First-principles data

formula & symmetry & case & method & result & measured \\
\hline
Cd2SSe & P4/mmm, tetragonal & pressurized to 2 GPa & PET-MAD-S 1.6 (machine-learned potential) & cell volume per atom 21 Å^3/atom & - \\
antiperovskite La3InN & Pm-3m & - & PBE & cell volume per atom 27 Å^3/atom & volume = 26.96 Å³/atom (diffraction) \\
PtZrSSe3 & - & isolated sheet, in-plane ε_xx = ε_yy = -0.75% & GFN1-xTB (tight binding) & elastic strain energy 0.746 meV atom⁻¹; mean in-plane 2D stress (positive = tensile) -0.424 N/m & - \\
HfZrS4 & P-3m1, trigonal & - & SevenNet-l3i5+D3(BJ) (machine-learned potential) & lowest zone-centre optic mode frequency (negative when imaginary) 32.04 1/cm & - \\
In2Ga2AlAs5 & Cm, monoclinic & +1% uniaxial strain parallel to [001] & GFN1-xTB (tight binding) & uniaxial tensile stress (negative in compression) 0.452 GPa & - \\
GeSi2N4 & P21/m & -1% biaxial strain in the (001) plane & LDA & calculated band gap 3.5 eV & - \\
BaSrTi2O6 & Amm2 & - & MACE-MPA-0 (machine-learned potential) & cell volume per atom 13 Å^3/atom & - \\
Ag3AuCl4 & I4/mmm, tetragonal & - & PBE & formation energy -0.3 eV per atom & - \\